Simulation summary

formula & symmetry & case & experiment & theory & result \\
\hline
BaCo2(PO4)2·H2O & C2 & bands: r2scan & - & r2SCAN meta-GGA & frontier d-band width W 2.29 eV; magnitude of the largest tight-binding hopping matrix element of the frontier d bands 0.246 eV; variation in orbital energy among the frontier d orbitals 1.78 eV \\
perovskite SrFeO3 & - & - & density = 5.488 g/cm³ (perovskite, from unit-cell volume) & r2SCAN meta-GGA & calculated density 5.66 g/cm3; energy above the lowest-energy combination of other phases -18 meV/atom; atomisation energy per atom 5.28 eV per atom; N(E_F) 0.17 per eV per atom \\
BaBe(OH)4 & I41/a & - & - & r2SCAN+rVV10 & calculated density 3.52 g/cm3; energy above the lowest-energy combination of other phases 6 meV/atom; atomisation energy per atom 4.61 eV per atom \\
monoclinic Ba2Fe2O5 & P21, No. 4 & - & - & r2SCAN meta-GGA & theoretical energy band gap 2.24 eV \\
LiF & R3m & - & LiF (Fm-3m): volume = 8.17 Å³/atom (diffraction) & r2SCAN meta-GGA & atomic volume 8.0 Å3/atom \\
orthorhombic MgGaAlO4 & Imma, No. 74 & - & - & HSE06 hybrid DFT & theoretical smallest valence-to-conduction band separation at the same k-point 5.30 eV \\
tetragonal Na2NiO2 & I4/mmm, No. 139 & - & - & r2SCAN+rVV10 & total magnetic moment per atom 0.00 Bohr magnetons per atom \\
rhombohedral HfZrReTc3 & R3m, No. 160 & - & - & r2SCAN meta-GGA & B_0 241 GPa \\
NaGaO2 & Pna21 & - & volume = 13.12 Å³/atom (diffraction) & r2SCAN meta-GGA & atomic volume 13.1 Å3/atom \\
K3Sb2Cl9 & P321 & - & - & r2SCAN+rVV10 & total magnetic moment per atom 0.00 Bohr magnetons per atom \\
rhombohedral KInO2 & R-3m, No. 166 & - & - & DFT (PBE) & atomic volume 15.1 Å3/atom \\
orthorhombic NaBa4TlBi4 & I222, No. 23 & - & - & HSE06 hybrid DFT & theoretical energy band gap 0.32 eV \\